DFT results

According to TM, ReCr8 [I4/mmm] has a mean density of states in a window of roughly ±0.2 eV centred on E_F of 0.774 states/eV per atom.
At the GW (G₀W₀@r2SCAN) level, Ag2GeS3 [Cmc21] (+1.6% biaxial strain in the (100) plane) shows a calculated direct gap E_g,dir of 1.737 eV. Measurements on unstrained Ag2GeS3 (Cmc21) find a smallest direct gap of 2.13 eV (powder, UV-vis diffuse reflectance).
At the HSE06 level, Ti5Sn [Cmmm] shows a B_0 of 123 GPa.
At the rev-vdW-DF2 level, Mo2SSe3 [P3m1] (+3% biaxial strain in the (0001) plane) (remark: without LO-TO splitting) shows a highest Γ-point phonon frequency of 410 cm⁻¹.
According to r2SCAN, MoGa [I4_1/amd] has a mean atomic volume of 15.3 Å³ per atom.
At the HSE06 level, Cu4Si [I4/m] (-1% uniaxial deformation along [110]) shows a mean atomic volume of 11.9 Å³ per atom.
At the LDA level, cubic BaTiO3 (pressurized to 4 GPa) shows a calculated band gap of 1.83 eV. As measured, BaTiO3 (Pm-3m) at ambient pressure has a band gap of 3.41 eV (thermal gap from high-temperature equilibrium conductivity (above 600 C), conductivity minimum vs PO2).
At the MACE-MPA-0 (machine-learned potential) level, HfRh4In2Si [P4/mmm] (remark: without LO-TO splitting) shows a highest Γ-point phonon frequency of 231 cm⁻¹.
According to HLE17, GdCdAsO [P4/nmm] ((001) plane strained biaxially by -0.8%) has a total magnetic moment per atom of 1.75 Bohr magnetons per atom.
At the PBEsol level, Ti6PdPt [Pm-3] (remark: without LO-TO splitting) shows a highest Γ-point phonon frequency of 303 cm⁻¹.
At the r2SCAN level, NaSrTiNbO6 [F-43m] (remark: doubtful) shows a directionally averaged hole effective mass (harmonic mean) of 1.401 m_e.
According to PET-OMAD-S (machine-learned potential), BaSiO3 [P212121] (+2.4% biaxial strain in the (001) plane, other dimensions held) has a ΔE vs. the undeformed cell of 8.109 meV per atom and a mean biaxial stress (tension positive) of 3.131 GPa.